Computed values

At the SevenNet-l3i5 (machine-learned potential) level, CaZn3O4 [R3m] shows a volume of 14 Å³ per atom.

According to revTPSS, FeCoNi [P2/m] (+1.6% uniaxial strain along [001]) has a net moment of 1.7 μB per atom. As measured, unstrained Fe0.333Co0.333Ni0.333 (alloy, Fm-3m) has a saturation moment per atom of 1.702 μB (5 K, SQUID magnetometry).

At the PET-MAD-S 1.6 (machine-learned potential) level, YInF6 [P4/mmm] (-0.75% biaxial strain in the (110) plane) shows a volume of 19 Å³ per atom.

According to Stillinger-Weber (force field), ZnCd3Se4 [P-43m] has a shear modulus (Hill average) of 31.63 GPa, a Young's modulus (Hill average) of 80.19 GPa, an elastic constant C11 of 91.61 GPa, an elastic constant C12 of 40.43 GPa, an elastic constant C44 of 36.45 GPa and a Poisson's ratio (Hill average) of 0.268.

At the PBE level, V2WMoTe8 [P3m1] (-0.5% biaxial strain in the (0001) plane) shows a net moment of 0.2 μB per atom.

According to GW (G₀W₀@LDA), α-CsCl (at 1.5 GPa) has a calculated smallest direct gap of 7.819 eV. Experiment gives CsCl (Pm-3m) at ambient pressure a band gap of 8.3 eV.

According to PBE, Nb2CN [R-3m] (+0.8% uniaxial strain along [0001]) has a density of states within about 0.2 eV of the Fermi level of 0.312 states/eV per atom, a mean Fermi velocity of 7.211 10⁵ m/s, an energy relative to the unstrained cell of 0.904 meV/atom and a uniaxial stress, positive in tension of 3.150 GPa.

According to PBEsol, Ba2YPaO6 [Fm-3m] has a density of 6.866 g/cm³, a mean distance to the nearest neighbour of 2.349 Å, a lattice constant a of 8.742 Å and a mean distance from the Y site to its 6 nearest neighbours of 2.215 Å. Measurements on it find a = 8.718 Å (X-ray powder camera).

At the GFN1-xTB (tight binding) level, Al3PAs2 [P63mc] (remark: without LO-TO splitting) shows a top optical phonon of 428 cm⁻¹.

At the r²SCAN+rVV10 level, W2S3Te [P3m1] shows a volume of 20 Å³ per atom.

At the PBEsol level, BeZnSe2 [I-42d] shows a calculated smallest direct gap of 2.275 eV.

At the PET-MAD-S 1.6+D3(BJ) (machine-learned potential) level, Hf3ZrSe8 [P-1] shows a bulk modulus of 33 GPa.